[r2SCAN meta-GGA] chalcopyrite Ga0.5Al0.5As: V/N = 22.8 Å³/atom
[r2SCAN meta-GGA] calcium difluoride [P42/mnm, #136]: V/N = 15.8 Å³/atom; vs observed: CaF2 (Fm-3m): volume 13.58 Å³/atom (diffraction)
[r2SCAN meta-GGA] Zr5Si4O2S4 [I4mm], spin-orbit: if heavy: r2SCAN square-wire resistivity ρ (w = 8 nm, T = 300 K, any SOC correction included) = 65.8 μΩ cm
[HSE06 hybrid DFT] Sr5Ti2N6 [C2/c]: magnetic moment per atom = 0.00 μB per atom